Simulation summary

PBE run on YScAl2N4 (space group Pmm2), -1% biaxial strain in the (001) plane finished: computed bandgap energy = 0.77 eV
r²SCAN run on SnGeO4 (space group No. 150), 0.5 GPa finished: volume per atom = 20.2 Å³/atom
GFN1-xTB (tight binding) run on YGa3N4 (space group No. 215) finished: arithmetic mean of the Voigt and Reuss shear moduli = 29.34 GPa, Young's modulus E in the Hill approximation = 78.63 GPa, elastic modulus C11 = 130.3 GPa, elastic modulus C12 = 57.81 GPa, elastic modulus C44 = 25.47 GPa, polycrystalline Poisson's ratio ν (Hill average) = 0.340
PBEsol run on MgBeZn2S4 (space group R3m) finished: lowest optical phonon frequency at Γ (imaginary shown as negative) = 52.00 1/cm
SevenNet-0+D3(BJ) (machine-learned potential) run on Mg2GeSiO6 (space group No. 146) finished: elastic modulus C44 = 83.08 GPa, polycrystalline Poisson's ratio ν (Hill average) = 0.265, polycrystalline longitudinal elastic wave velocity vl = 8.478 km s⁻¹, S-wave velocity of the polycrystalline material = 4.793 km s⁻¹, Debye temperature from elastic constants = 752.8 K
PET-OMat-S (machine-learned potential) run on rutile hafnium dioxide (space group No. 136) (remark: without LO-TO splitting) finished: ω_max(Γ) = 775 1/cm; vs observed: HfO2 (P21/c): highest zone-centre phonon 773 cm⁻¹ (Raman scattering)
PBE run on LaSbAl2O6 (space group R32) finished: electron effective mass = 0.29 m₀
LDA (VWN) run on hexagonal trilithium antimonide (space group No. 194), 4.5 GPa finished: computed bandgap energy = 0.21 eV; vs observed: Li3Sb (hexagonal, P63/mmc): band gap 1.0 eV (n-type photocathode)
rSCAN run on Ga3P2Sb (space group P3m1), -3% biaxial strain in the (0001) plane finished: computed minimum direct band gap = 0.153 eV; vs observed: Ga3P2Sb (alloy, F-43m): band gap 1.65 eV (film)
MACE-MPA-0 (machine-learned potential) run on AgLi (space group No. 221), with the lattice vectors of LiPt finished: polycrystalline longitudinal elastic wave velocity vl = 4.685 km s⁻¹, S-wave velocity of the polycrystalline material = 2.140 km s⁻¹, Debye temperature from elastic constants = 306.6 K
r²SCAN run on SnZnAg6 (space group No. 25), 2.5 GPa finished: unit-cell edge length a = 4.688 Å, cell length b = 5.866 Å, length of lattice vector c = 5.019 Å, density ρ = 10.00 g cm⁻³, avg. NN distance rNN = 2.852 Å, min. Ag–1NN distance = 2.828 Å
HSE06@PBE run on silver tantalate (AgTaO3) (space group No. 167) finished: computed bandgap energy = 3.76 eV
PBEsol run on SnTi2CaO6 (space group No. 123) finished: density ρ = 5.005 g cm⁻³, avg. NN distance rNN = 2.095 Å, unit-cell edge length a = 5.478 Å, length of lattice vector c = 3.875 Å, average Ca-site bond length (12 nearest neighbors) = 2.723 Å
PBEsol run on Sn8CuAu (space group No. 21), ε_[100] = +2%, uniaxial finished: computed bandgap energy = 0.00 eV
LDA run on Ga2Sn2S5 (space group No. 164) finished: formation energy = -0.55 eV/atom
PBEsol run on Ta2CrSi6 (space group C222) finished: formation energy = -0.48 eV/atom
MACE-MPA-0 (machine-learned potential) run on Sr2HfTaO6 (space group P4/mmm) finished: lowest optical phonon frequency at Γ (imaginary shown as negative) = -107.8 1/cm
HSE06 run on lead(II) metavanadate (PbV2O6) (space group No. 62) finished: computed minimum direct band gap = 3.257 eV; vs observed: band gap 2.6 eV
PW91 run on Zn2SSe (space group No. 160), +2.4% [0001] uniaxial strain, lateral dimensions fixed finished: strain energy = 4.454 meV per atom, uniaxial stress (+ tensile, − compressive) = 2.762 GPa
PBE run on Ga3PAs2 (space group No. 8) finished: formation energy = -0.37 eV/atom
PBEsol run on WLuAs3 (space group No. 167) finished: computed bandgap energy = 0.00 eV
PBEsol run on HgCdSe2 (space group No. 156) (remark: doubtful) finished: elastic modulus C44 = 11.69 GPa, polycrystalline Poisson's ratio ν (Hill average) = 0.380, polycrystalline longitudinal elastic wave velocity vl = 3.192 km s⁻¹, S-wave velocity of the polycrystalline material = 1.406 km s⁻¹, Debye temperature from elastic constants = 154.4 K
PBE run on Sn2InAg9 (space group No. 187) finished: volume per atom = 19.9 Å³/atom
HSE06@PBE run on Al4Se3S (space group No. 156), biaxial ε∥ = +1.5%, (0001) plane finished: computed minimum direct band gap = 2.682 eV
r2SCAN+rVV10 run on ReMoSe4 (space group No. 187), 2 GPa finished: density of states N(E) averaged over approximately EF ± 0.2 eV = 0.493 states/eV per atom
PBE run on VTaO5 (space group No. 6) (remark: doubtful) finished: electron effective mass = 1.20 m₀
PBE run on TlI-type stannous sulfide, biaxial ε∥ = -1.5%, (100) plane finished: strain energy = 2.381 meV per atom, average of the two in-plane principal stresses (tension taken as positive) = -0.868 GPa
PBE+D3(BJ) run on NbSn2S4Se2 (space group P3m1) finished: density ρ = 5.166 g cm⁻³, avg. NN distance rNN = 2.575 Å, unit-cell edge length a = 3.608 Å, length of lattice vector c = 17.58 Å, average Nb-site bond length (6 nearest neighbors) = 2.577 Å
LDA run on Ti2SiGe (space group No. 12), strained +5.4% in shear between [001] and [010] finished: density of states N(E) averaged over approximately EF ± 0.2 eV = 0.592 states/eV per atom, strain energy = 6.313 meV per atom, shear component of the stress tensor = 2.867 GPa
PBE+U run on Cr2S2O9 (space group No. 43) finished: net magnetic moment μ = 0.15 μB per atom
MACE-MPA-0+D3(BJ) (machine-learned potential) run on SnZrMg4O8 (space group No. 10), biaxial ε∥ = +1.5%, (001) plane finished: strain energy = 3.989 meV per atom, average of the two in-plane principal stresses (tension taken as positive) = 3.585 GPa
PBE run on PtNiGeSi (space group Pm), +2% biaxial strain in the (010) plane finished: unit-cell edge length a = 5.543 Å, cell length b = 3.491 Å, length of lattice vector c = 6.131 Å, density ρ = 9.924 g cm⁻³, avg. NN distance rNN = 2.386 Å, min. Ni–1NN distance = 2.295 Å